First-principles data

Calculations on double perovskite Sr2FeIrO6 [C2/m] with DFT-r2SCAN yield a formation energy of -2.09 eV/atom. Calculations on BaMn4As3 [P4/mmm] with DFT-r2SCAN yield a net magnetic moment μ of 0.00 μB/atom. Calculations on NaLiMn2Cl6 [No. 31] with DFT-HSE06 yield a calculated min. direct gap of 5.66 eV. With DFT-r2SCAN, we obtain for K2CrOsO6 [No. 225] a formation energy of -1.73 eV/atom. With r2SCAN+rVV10, we obtain for CsTl3Cl4 [No. 123] a mean atomic volume of 28.9 A^3/atom. With G0W0 from r2SCAN, before the exciton, we obtain for rutile (TiO2) a one-shot GW bandgap before subtracting the exciton binding energy of 3.38 eV. With DFT-r2SCAN, we obtain for 4H-SrMnO3 a formation energy of -2.63 eV/atom. Calculations on Ba4Cu3CrO8 [No. 131] with r2SCAN+U yield a net magnetic moment μ of 0.00 μB/atom. Calculations on SrLu2O4 [No. 63] with DFT-PBE yield a mean atomic volume of 14.4 A^3/atom. With r2SCAN+U, we obtain for LiFePO4 [No. 62] a formation energy of -2.36 eV/atom. Experimentally, it has a formation enthalpy of -1616 kJ/mol (high-temperature drop calorimetry). With DFT-r2SCAN, we obtain for BaPt2Ge2 [I4/mmm] a formation energy of -0.77 eV/atom. Calculations on InTeCl [No. 14] with r2SCAN+rVV10 yield a mean atomic volume of 31.0 A^3/atom. Calculations on Pb2TiTcO6 [No. 74] with DFT-r2SCAN yield a maximum atomic magnetic moment μ_max of 1.18 Bohr magnetons, a saturation magnetization of 0.17 T, a Fermi-level spin polarization magnitude of 83 % and a FM stabilisation energy against the most favourable competing order of 40 meV per magnetic atom. With DFT-PBE, we obtain for Ho2Al7 [No. 12] a K0 of 77 GPa. Calculations on YZr4Pb3Se [No. 63] with DFT-r2SCAN yield a shear modulus μ of 61 GPa and a Young's modulus (Y) of 152 GPa. Calculations on LuMnSi [No. 129] with DFT-r2SCAN yield a net magnetic moment μ of 0.00 μB/atom. Calculations on K2TaTlPo4 [No. 121] with r2SCAN+rVV10 yield a formation energy of -0.51 eV/atom. With r2SCAN+U, we obtain for ScVF6 [No. 74] a mass density of 2.32 g/cm3 and an energy relative to competing phases of 24 meV/atom. With DFT-r2SCAN, we obtain for Li3LuF6 [No. 31] a net magnetic moment μ of 0.00 μB/atom. With r2SCAN+U, we obtain for AgMoF4 [No. 109] a maximal altermagnetic spin-splitting energy of 0.21 eV, an average altermagnetic (AM) splitting of opposite-spin bands of 0.035 eV and an energy gain of the most stable altermagnetic configuration over the lowest non-altermagnetic one of 5.5 meV per magnetic atom. Calculations on Li2CuF6 [No. 136] with DFT-r2SCAN yield a maximum atomic magnetic moment μ_max of 0.56 Bohr magnetons, a saturation magnetization of 0.00 T and a FM stabilisation energy against the most favourable competing order of -9 meV per magnetic atom. Calculations on BaLa2I8 [No. 12] with DFT-r2SCAN yield a mean atomic volume of 40.8 A^3/atom. With DFT-r2SCAN, we obtain for CaBi2 [Cmcm] a mass density of 8.13 g/cm3, an energy relative to competing phases of 7 meV/atom, a cohesive energy Ec of 2.84 eV/atom and a DOS at EF of 0.29 per eV per atom. Calculations on Ba2CuO2Br [R-3m] with DFT-HSE06 yield a calculated min. direct gap of 3.83 eV. Calculations on KNaAl2S4 [No. 5] with HSEsol yield a calculated min. direct gap of 4.38 eV, a mass density of 2.03 g/cm3 and an energy relative to competing phases of 50 meV/atom. Calculations on Cs4PdAu2 [No. 122] with DFT-PBE yield a mass density of 5.27 g/cm3, an energy relative to competing phases of 21 meV/atom and a cohesive energy Ec of 1.97 eV/atom. Calculations on Al3CrO6 [P-1] with r2SCAN+U yield a maximum atomic magnetic moment μ_max of 2.40 Bohr magnetons, a saturation magnetization of 0.00 T and a FM stabilisation energy against the most favourable competing order of -31 meV per magnetic atom. Calculations on YCo2Ga3 [No. 191] with DFT-r2SCAN yield a mass density of 7.44 g/cm3, an energy relative to competing phases of 51 meV/atom, a cohesive energy Ec of 4.09 eV/atom and a DOS at EF of 0.44 per eV per atom. With DFT-HSE06, we obtain for ScTeI [No. 59] a calculated min. direct gap of 1.37 eV. With DFT-r2SCAN, we obtain for BaCdSn [P63/mmc] a mass density of 5.92 g/cm3, an energy relative to competing phases of -36 meV/atom, a cohesive energy Ec of 2.79 eV/atom and a DOS at EF of 0.07 per eV per atom. Calculations on MgMn2Co [No. 123] with DFT-PBE yield a mean atomic volume of 13.5 A^3/atom. With DFT-r2SCAN, we obtain for LaZnSn2 [I4/mmm] a mass density of 7.11 g/cm3, an energy relative to competing phases of 30 meV/atom, a cohesive energy Ec of 3.54 eV/atom and a DOS at EF of 0.36 per eV per atom.